Calculated properties

hexagonal Sr5Ga5Sn (P-6m2); PET-MAD-S 1.6 (machine-learned potential); wavenumber of the lowest-lying optical phonon at the Brillouin zone centre (negative if imaginary) 59.46 cm⁻¹
tetragonal FeRu6Sb (P4/mmm); PET-OMat-S (machine-learned potential); wavenumber of the lowest-lying optical phonon at the Brillouin zone centre (negative if imaginary) 83.16 cm⁻¹
tetragonal W3Ni4 (I4/mmm); EAM (force field) (remark: doubtful: it relaxed to a cell whose proportions differ from the given one's by over 8%); wavenumber of the lowest-lying optical phonon at the Brillouin zone centre (negative if imaginary) 73.84 cm⁻¹
rhombohedral Pt3Ag5 (R-3m); DFT (PBEsol); wavenumber of the lowest-lying optical phonon at the Brillouin zone centre (negative if imaginary) 79.57 cm⁻¹
tetragonal KAgGaBO4 (I-4); SevenNet-l3i5 (machine-learned potential); wavenumber of the lowest-lying optical phonon at the Brillouin zone centre (negative if imaginary) 67.61 cm⁻¹
wurtzite cadmium(II) oxide (P63mc); DFT (r2SCAN); wavenumber of the lowest-lying optical phonon at the Brillouin zone centre (negative if imaginary) 57.92 cm⁻¹
orthorhombic TiRhP (Pnma); DFT (PBEsol); wavenumber of the lowest-lying optical phonon at the Brillouin zone centre (negative if imaginary) 106.3 cm⁻¹
L10 NiPd (P4/mmm); DFT (PBEsol); wavenumber of the lowest-lying optical phonon at the Brillouin zone centre (negative if imaginary) 193.7 cm⁻¹
tetragonal BaSr2Ti3O9 (P4/mmm); DFT (PBEsol) (remark: doubtful); wavenumber of the lowest-lying optical phonon at the Brillouin zone centre (negative if imaginary) -110.4 cm⁻¹
tetragonal Mn2Fe3Co2 (I4mm); PET-OMat-S (machine-learned potential); wavenumber of the lowest-lying optical phonon at the Brillouin zone centre (negative if imaginary) 84.72 cm⁻¹
tetragonal CdSc2CSn (P4/mmm); MACE-MPA-0 (machine-learned potential); wavenumber of the lowest-lying optical phonon at the Brillouin zone centre (negative if imaginary) -43.92 cm⁻¹
scheelite-type NaO4I (I41/a), biaxially strained by +0.5% in the (001) plane; DFT (PBEsol); wavenumber of the lowest-lying optical phonon at the Brillouin zone centre (negative if imaginary) 88.14 cm⁻¹; ⟨ε_∞⟩ 3.336; n_∞ (orientational average) 1.827; vs experiment: unstrained NaO4I (I41/a): refractive index = 1.743 (powder, at 589 nm, along c, grain immersion in white light)
Fe2PtMn2Ni2 (C2/m); MACE-MPA-0 (machine-learned potential); wavenumber of the lowest-lying optical phonon at the Brillouin zone centre (negative if imaginary) 114.8 cm⁻¹
Co4Fe2PtNi3 (P4mm); MACE-MPA-0 (machine-learned potential) (remark: doubtful: it relaxed to a cell whose proportions differ from the given one's by over 8%); wavenumber of the lowest-lying optical phonon at the Brillouin zone centre (negative if imaginary) 73.70 cm⁻¹
Ag2MgCl2Br2 (Cmmm); DFT (r2SCAN); wavenumber of the lowest-lying optical phonon at the Brillouin zone centre (negative if imaginary) 41.03 cm⁻¹
trigonal CrIrGa (P3m1); MACE-MPA-0 (machine-learned potential); wavenumber of the lowest-lying optical phonon at the Brillouin zone centre (negative if imaginary) 88.14 cm⁻¹
hexagonal La12NiAuIn4 (P-62m); DFT (PBEsol); wavenumber of the lowest-lying optical phonon at the Brillouin zone centre (negative if imaginary) -26.65 cm⁻¹
orthorhombic VMo6Cr (Cmmm); hybrid DFT (HSE06); wavenumber of the lowest-lying optical phonon at the Brillouin zone centre (negative if imaginary) 153.2 cm⁻¹
CdBr2 (cadmium(II) bromide), 2D slab, in-plane uniaxial ε = +1%, ⊥ shortest lattice translation; BLYP; wavenumber of the lowest-lying optical phonon at the Brillouin zone centre (negative if imaginary) 61.31 cm⁻¹
rhombohedral SrSnF6 (R-3m); DFT (PBEsol); wavenumber of the lowest-lying optical phonon at the Brillouin zone centre (negative if imaginary) -57.67 cm⁻¹
monoclinic Rb2TiBr4I2 (C2/m); DFT (PBEsol); wavenumber of the lowest-lying optical phonon at the Brillouin zone centre (negative if imaginary) 12.23 cm⁻¹
orthorhombic TiFe3PtNi (Amm2); MACE-MPA-0 (machine-learned potential); wavenumber of the lowest-lying optical phonon at the Brillouin zone centre (negative if imaginary) 119.3 cm⁻¹
orthorhombic LaAuO3 (Ama2); SevenNet-l3i5 (machine-learned potential); wavenumber of the lowest-lying optical phonon at the Brillouin zone centre (negative if imaginary) 83.09 cm⁻¹
rhombohedral AsCl3 (arsenic(III) chloride) (R-3), at 6 GPa; r2SCAN+D3(BJ); wavenumber of the lowest-lying optical phonon at the Brillouin zone centre (negative if imaginary) 86.97 cm⁻¹
tetragonal Sn2ZrO4 (P42/mbc); r2SCAN+D3(BJ)-ATM; wavenumber of the lowest-lying optical phonon at the Brillouin zone centre (negative if imaginary) 50.62 cm⁻¹; ⟨ε_∞⟩ 5.072; n_∞ (orientational average) 2.252
Cd4SnSe2Te3 (R3m); PET-OMAD-S (machine-learned potential); wavenumber of the lowest-lying optical phonon at the Brillouin zone centre (negative if imaginary) 31.57 cm⁻¹
Cu3Co2PtNi2 (Fmmm); EAM (force field); wavenumber of the lowest-lying optical phonon at the Brillouin zone centre (negative if imaginary) 92.90 cm⁻¹
AuAlTi2O6 (P4/mmm); DFT (PBEsol); wavenumber of the lowest-lying optical phonon at the Brillouin zone centre (negative if imaginary) -354.9 cm⁻¹
monoclinic Zn3SeTe2 (Cc); Stillinger-Weber (force field); wavenumber of the lowest-lying optical phonon at the Brillouin zone centre (negative if imaginary) 69.71 cm⁻¹
Pt2Zn (P63/mmc); hybrid DFT (HSE06); wavenumber of the lowest-lying optical phonon at the Brillouin zone centre (negative if imaginary) -69.99 cm⁻¹
monoclinic Rh6Pt (C2/m); DFT (PBEsol); wavenumber of the lowest-lying optical phonon at the Brillouin zone centre (negative if imaginary) 136.9 cm⁻¹
La3Ag3Bi4 (I-43d); MACE-MPA-0 (machine-learned potential); wavenumber of the lowest-lying optical phonon at the Brillouin zone centre (negative if imaginary) 43.33 cm⁻¹